Computed values

Crystal, Space group, System, Functional, Atomic volume [Å^3/atom], measured
MnRuNiAl, F-43m, -, AM05, 12, -
In2O3, C2/m, -1.5% uniaxial strain along [100], DFT-HSE06, 12, unstrained In2O3 (R-3c): volume = 12.61 Å³/atom (diffraction)